compound  symmetry  system  theory  remark  result  experiment
Hf3SnSi2Ge2O16  Pmm2  -  DFT-PBEsol  -  volume 10.5 Å³/atom  -
β-germanium nitride  P63/m  neutral vacant Ge site (Va_Ge), 28-site supercell  DFT-PBEsol  doubtful  net spin moment of the cell 4 μB; largest spin moment on one atom 0.734 μB  -
InBN2  P3m1  -  DFT (LDA)  -  volume 10.0 Å³/atom  -
Zr2NC  R-3m  (11-20) face, thickness t = 6.5 Å  DFT-PBEsol  -  work function 3.30 eV  -
zinc-blende silicon carbide  -  -  HSE06@PBE  -  calculated band gap 2.28 eV  band gap = 2.2 eV (3C, 298 K)
orthorhombic BaCl2  Pnma  (001) surface, 9.4 Å film  DFT-r2SCAN  -  calculated smallest direct gap 6.029 eV  -
SnSi6C7  R3m  B-on-C substitution (B_C) (site 4 of 7), 14.3% B doping  DFT-PBE  -  lattice constant a 3.178 Å; lattice constant c 55.80 Å; mean distance from the doped site to its 4 nearest neighbours 2.024 Å; change in volume per atom 2.964 %  -
BaMgGe  P4/nmm  -  MACE-MPA-0 (machine-learned potential)  -  energy of formation -0.54 eV/atom  -
RhNiAl2  P4/mmm  (110) face, thickness t = 8.3 Å  optB88-vdW  -  density of states within about 0.2 eV of the Fermi level 0.392 states/eV per atom  -
CsHSO4  P21/c  -  SevenNet-0 (machine-learned potential)  -  volume 17.5 Å³/atom  volume = 16.35 Å³/atom (diffraction)
InGa3Se4  Cm  -  PBE+D3  -  hole mass (harmonic mean over directions) 0.164 m_e  -
chalcopyrite copper indium diselenide  -  (110) face, thickness t = 4.1 Å  DFT-PBEsol  -  surface energy 0.36 J/m2  -
Mg3LiAu2  P-3m1  -  DFT-r2SCAN  -  density of states within about 0.4 eV of the Fermi level 0.265 states/eV per atom  -
β-Y2Si2O7  C2/m  neutral Si vacancy, 33-atom cell  PBEsol0  -  calculated gap between filled and empty levels 3.516 eV; net spin moment of the cell 4 μB; largest spin moment on one atom 0.908 μB  -
AlInP2  Cm  -  DFT-PBE  -  density 3.614 g/cm³; mean distance to the nearest neighbour 2.426 Å; lattice constant a 6.992 Å; lattice constant b 12.12 Å; lattice constant c 6.631 Å; β of the conventional cell 90.00 °  -
NbWSe4  P-6m2  vanadium-on-W substitution, site fraction 1/4  rVV10  -  substitution energy -0.34 eV  -
In2Ga3P5  Cm  (010) face, thickness t = 4.0 Å  DFT-PBE  -  mean distance to the nearest neighbour 2.356 Å; distance between the film's outermost nuclei 2.815 Å; shortest distance between two atoms 2.308 Å  -
NbSiAs  -  thin (100)-oriented layer, thickness ≈ 10 Å, Ge substituted for the outermost As  WC  -  calculated band gap 0.00 eV  -
Hf2Te3S3  Pm  -  PBE+D3(BJ)  -  energy of formation -0.95 eV/atom  -
titanium (Ti)  Fm-3m  -  DFT-PBE  -  lattice constant a 4.109 Å; density 4.584 g/cm³; mean distance to the nearest neighbour 2.905 Å; shortest distance between two atoms 2.905 Å  Ti (P63/mmc): density = 4.54 g/cm³ (at STP); Ti (fcc, Fm-3m): a = 4.116 Å (film, nanostructure, nanocrystalline, ECR plasma sputtered on NaCl, X-ray and electron diffraction)
CdSbS2Br  C2/m  -  DFT-PBE  -  volume 25.8 Å³/atom  volume = 24.56 Å³/atom (293 K, diffraction)
Al2NP  P3m1  (11-20) face, thickness t = 7.0 Å  DFT-PBE  -  electron affinity 3.79 eV  -
wurtzite AlN  P63mc  (10-10) surface, 5.4 Å film  HSE06@PBE  -  ionization energy 6.56 eV  AlN (P63mc): ionisation energy = 9.5 eV (air-exposed epitaxial film, unchanged after sputter and anneal, synchrotron ARUPS)
Zr2Sn2S4Te3Se  -  nanosheet  HSE03  -  calculated band gap 0.00 eV  -